DFT results

HSE06+D3 predicts that chalcopyrite CaGeN2 has a volume of 12.7 Å³/atom. r²SCAN gives Mo24GaSi7 (space group Im-3) a volume of 14.6 Å³/atom. r²SCAN predicts that NaYW2O8 (space group C2/m) has a volume of 12.7 Å³/atom. r²SCAN gives Sm3NS3 (space group Pnma) a volume of 22.4 Å³/atom. OFR2 gives Pd21Pb2P6 (space group Fm-3m) a volume of 15.1 Å³/atom. r²SCAN predicts that Sc10Ga3Sb3 (space group Pmm2) has a volume of 21.9 Å³/atom. r²SCAN gives Cs2Ag3Bi2 (space group R-3m) a volume of 46.3 Å³/atom. r²SCAN predicts that Ti5Sb3 (space group Pnma) has a volume of 19.1 Å³/atom. Experimentally, it has a volume of 19.00 Å³/atom (diffraction). r²SCAN gives Ag4SiO4 (space group P4_2/n) a volume of 14.5 Å³/atom. Experiment gives it a volume of 14.75 Å³/atom (diffraction). r2SCAN+rVV10 gives farringtonite (Mg3(PO4)2) a volume of 12.0 Å³/atom. In experiments on it, the volume is 12.24 Å³/atom (296 K, diffraction). r²SCAN predicts that AgMg2InS4 (space group Pmn21) has a volume of 23.7 Å³/atom. r²SCAN predicts that Ti4GaC2 (space group Cmcm) has a volume of 13.0 Å³/atom.